| Crystal | Symmetry | Method | Result | experiment |
|---|---|---|---|---|
| Ag2Te | P63/mmc | LDA | volume 23.2 Å³ per atom | Ag2Te (P21/c): volume = 22.61 Å³/atom (diffraction) |
| Rb2NaLuF6 | I4/m | PBEsol | mean electron mass 0.49 electron masses | - |